r2SCAN meta-GGA predicts that half-Heusler BiPtGd has a largest local magnetic moment (spin contribution) of 6.816 Bohr magnetons. Experiment gives BiPtGd (F-43m) an ordered moment of 7.6 μB (half-Heusler (MgAgAs type), for Gd, 0 K, neutron powder diffraction).
WC gives WNbO5 in Pmc2_1, no. 26 a density of states within about 0.4 eV of the Fermi energy of 0.265 states/eV per atom.
PBE+D3(BJ) gives nevskite (BiSe) in P-3m1 (+0.8% biaxial strain in the (0001) plane) a V/N of 29.2 Å³/atom. Measurements on unstrained BiSe (Fm-3m) find a volume of 26.87 Å³/atom (diffraction).
PET-OMAD-S (machine-learned potential) predicts that InHgScC2 in P-4m2, no. 115 (remark: without LO-TO splitting) has a highest phonon wavenumber at q = 0 (without LO–TO splitting) of 430 cm⁻¹.
DFT (PBE) gives Pb4S3Se in Imma, no. 74 (remark: doubtful: it includes the strain energy of another functional's geometry) an energy relative to the ordered P4/mmm structure of -0.589 meV/atom.
PBE+D3(BJ) predicts that ScLiS2 in P3m1, no. 156 ((0001) biaxial strain, ε = +1%) has an out-of-plane strain normal to (0001) of -1.042 %.
PBE+U predicts that SnCr2CaO6 in C2, no. 5 has a magnetic moment of 0.60 Bohr magnetons per atom.
DFT (PBEsol) predicts that an isolated sheet of SnVSe3S (+1.6% in-plane biaxial strain) has a largest local magnetic moment (spin contribution) of 0.730 Bohr magnetons, an E(ε) − E(0) of 3.597 meV/atom and an average in-plane stress (tensile positive) of 0.934 N/m.